* Au7CoSi2 (I4/mmm), using the CoPt7Si2 cell parameters: DFT-PBEsol net magnetic moment μ 0.17 μ_B/atom
* CrLiK2H6 (P-3m1): hybrid DFT (HSE06) net magnetic moment μ 0.30 μ_B/atom
* CrHf5N6 (C2/m): hybrid DFT (HSE06) (remark: not the ground state) net magnetic moment μ 0.23 μ_B/atom
* AgCu2MnSe4 (Fmm2): OFR2 net magnetic moment μ 0.27 μ_B/atom
* Fe2PtMn3Ni2 (R3m): DFT-PBEsol (remark: doubtful) net magnetic moment μ 0.39 μ_B/atom
* Rh2FeGe (I4/mmm), spin-parallel state: DFT (r2SCAN) net magnetic moment μ 1.04 μ_B/atom; vs lab value: Rh2FeGe (L21 type, tetragonally distorted, I4/mmm): saturation moment per atom 0.547 μB (77 K, in 3 kOe field, may be unsaturated)
* Pd2PtMn3 (P4/mmm): DFT (r2SCAN) (remark: not the ground state) net magnetic moment μ 2.25 μ_B/atom
* Fe3Ni7 (C2/m): HSE03 net magnetic moment μ 1.54 μ_B/atom; vs lab value: Fe0.3Ni0.7 (alloy, Fm-3m): saturation moment per atom 1.26 μB (magnetisation)